Task: estimate the r²SCAN+D3(BJ) result for Pb replacing Si (PbSi) in β-Si3N4 (with 16.7% lead).
Answer: theoretical largest eigenvalue gap in the neighborhood of the Fermi level 2.179 eV and theoretical E_LUMO − E_HOMO 2.179 eV
Experimentally, undoped Si3N4 (amorphous) has a band gap of 5.0 eV (stoichiometric).

Task: estimate the hybrid DFT (HSE06) result for Te substituting for Sn in 2H-SnS2 (P-3m1) (1 in 9).
Answer: theoretical largest eigenvalue gap in the neighborhood of the Fermi level 1.694 eV and theoretical E_LUMO − E_HOMO 1.694 eV
In the lab, undoped SnS2 (2H polytype, hexagonal layered, P-3m1) shows a band gap of 2.48 eV (single crystal, 0 K, FTIR optical absorption).

Q: What does HISS give for a neutral Mn vacancy defect (VMn) in double perovskite CrMn2SbO6 (40-atom supercell) (remark: not the ground state; doubtful)?
A: The theoretical largest eigenvalue gap in the neighborhood of the Fermi level is 2.265 eV.

Task: estimate the DFT (PBEsol) result for In replacing Ga (InGa) (site 1 of 2) in GaAlBAs3 (Pm, #6) (1 of 4 replaced).
Answer: theoretical largest eigenvalue gap in the neighborhood of the Fermi level 0.332 eV and theoretical E_LUMO − E_HOMO 0.332 eV

Q: What does HISS give for ZrGeSSe3 (Cmc21, #36)?
A: The theoretical largest eigenvalue gap in the neighborhood of the Fermi level is 1.577 eV and the theoretical E_LUMO − E_HOMO is 1.577 eV.

Q: What does DFT (PBEsol) give for a neutral O interstitial (O_i) in SrMnTeO6 (P312, #149) (27-atom supercell)?
A: The theoretical largest eigenvalue gap in the neighborhood of the Fermi level is 0.957 eV and the theoretical E_LUMO − E_HOMO is 0.957 eV.

Task: estimate the r²SCAN+D3(BJ) result for ordered Sn0.5Ge0.5Se2 (Pc, #7).
Answer: theoretical largest eigenvalue gap in the neighborhood of the Fermi level 1.962 eV and theoretical E_LUMO − E_HOMO 1.962 eV

Task: estimate the hybrid DFT (HSE06) result for a neutral Li vacancy defect (VLi) in Li4NpO5 (I4/m, #87) (30-atom supercell) (remark: doubtful).
Answer: theoretical largest eigenvalue gap in the neighborhood of the Fermi level 2.276 eV

Q: What does TPSSh give for Rb replacing Cs (RbCs) (site 2 of 3) in ordered Cs1.5K0.5S (P-4m2, #115) (1 of 12 replaced)?
A: The theoretical largest eigenvalue gap in the neighborhood of the Fermi level is 2.924 eV and the theoretical E_LUMO − E_HOMO is 2.924 eV.

Q: What does r²SCAN+rVV10 give for neutral antisite Ti on the Hf sublattice (Ti_Hf) (site 2 of 2) in Hf2TiVO8 (Pmmm, #47) (36-atom supercell)?
A: The theoretical largest eigenvalue gap in the neighborhood of the Fermi level is 0.566 eV and the theoretical E_LUMO − E_HOMO is 0.213 eV.

Q: What does r²SCAN+D3(BJ) give for a neutral Ga vacancy defect (VGa) in Ga2Te5 (C2/m, #12) (35-atom supercell)?
A: The theoretical largest eigenvalue gap in the neighborhood of the Fermi level is 0.318 eV and the theoretical E_LUMO − E_HOMO is 0.000 eV.
In experiments on Ga2Te5 (I4/m), the smallest direct gap is 1.36 eV (film, optical absorption corrected for scattering).

Task: estimate the hybrid DFT (HSE06) result for CdHg2Te3 (Pmm2, #25).
Answer: theoretical largest eigenvalue gap in the neighborhood of the Fermi level 0.398 eV and theoretical E_LUMO − E_HOMO 0.398 eV

Q: What does hybrid DFT (HSE06) give for Hf4Sn4Ge8SO31 (Cm)?
A: The theoretical largest eigenvalue gap in the neighborhood of the Fermi level is 2.574 eV and the theoretical E_LUMO − E_HOMO is 2.574 eV.

Q: What does DFT (r2SCAN) give for a neutral interstitial H atom (H_i) in In5Al2As6Sb (Cm, #8) (28-atom supercell)?
A: The theoretical largest eigenvalue gap in the neighborhood of the Fermi level is 0.423 eV and the theoretical E_LUMO − E_HOMO is 0.000 eV.

Task: estimate the DD-r²SCANH result for ordered Cd0.8Hg0.2S0.8Se0.2 (P1, #1).
Answer: theoretical largest eigenvalue gap in the neighborhood of the Fermi level 1.854 eV and theoretical E_LUMO − E_HOMO 1.854 eV

Q: What does hybrid DFT (HSE06) give for ZnAl2SnO6 (R3)?
A: The theoretical largest eigenvalue gap in the neighborhood of the Fermi level is 4.556 eV and the theoretical E_LUMO − E_HOMO is 4.556 eV.

Task: estimate the hybrid DFT (HSE06) result for Bi replacing Ba (BiBa) (10-fold site) in Ba3SiO5 (I4/mcm, #140) (1 of 12 replaced).
Answer: theoretical largest eigenvalue gap in the neighborhood of the Fermi level 1.717 eV, theoretical E_LUMO − E_HOMO 1.717 eV and net μ_spin per cell 1 μB

Task: estimate the hybrid DFT (HSE06) result for a neutral P vacancy (site 6 of 6) in InGa4BP6 (P1) (24-atom cell).
Answer: theoretical largest eigenvalue gap in the neighborhood of the Fermi level 0.574 eV and theoretical E_LUMO − E_HOMO 0.000 eV

Task: estimate the DFT (PBEsol) result for Ag replacing Ti (AgTi) in orthorhombic BaTiO3 (1 of 8 replaced).
Answer: theoretical largest eigenvalue gap in the neighborhood of the Fermi level 1.421 eV and theoretical E_LUMO − E_HOMO 0.000 eV
As measured, undoped BaTiO3 (P4mm) has a band gap of 3.05 eV (ceramic, 298 K).

Q: What does SCAN0 give for RbMgCrF6 (P312)?
A: The theoretical largest eigenvalue gap in the neighborhood of the Fermi level is 7.784 eV, the theoretical E_LUMO − E_HOMO is 7.784 eV and the largest single-site spin moment (m_max) is 2.869 μB.

Task: estimate the CAM-B3LYP result for RbFeGaF6 (P312, #149) (remark: doubtful).
Answer: theoretical largest eigenvalue gap in the neighborhood of the Fermi level 6.851 eV

Q: What does WC give for hexagonal WO3 (P6/mmm)?
A: The theoretical largest eigenvalue gap in the neighborhood of the Fermi level is 0.498 eV and the theoretical E_LUMO − E_HOMO is 0.498 eV.
In experiments on WO3 (hexagonal, P6/mmm), the optical gap is 3.17 eV (nanostructure, hydrothermal nanosheet film grown with 20% ethanol, UV-Vis Tauc plot).

Task: estimate the hybrid DFT (HSE06) result for Mg6VZnO8 (P4/mmm, #123) (remark: doubtful).
Answer: theoretical largest eigenvalue gap in the neighborhood of the Fermi level 1.699 eV

Task: estimate the M05-2X result for Ni replacing Al (NiAl) (site 1 of 2) in SrAl4O7 (C2/c, #15) (1 of 8 replaced).
Answer: theoretical largest eigenvalue gap in the neighborhood of the Fermi level 6.804 eV, theoretical E_LUMO − E_HOMO 6.804 eV, net μ_spin per cell 3 μB and largest single-site spin moment (m_max) 2.271 μB
In the lab, SrAl4O7 (C2/c) shows an optical gap of 5.11 eV (powder, doped with 15% Dy3+, combustion synthesis, UV absorption).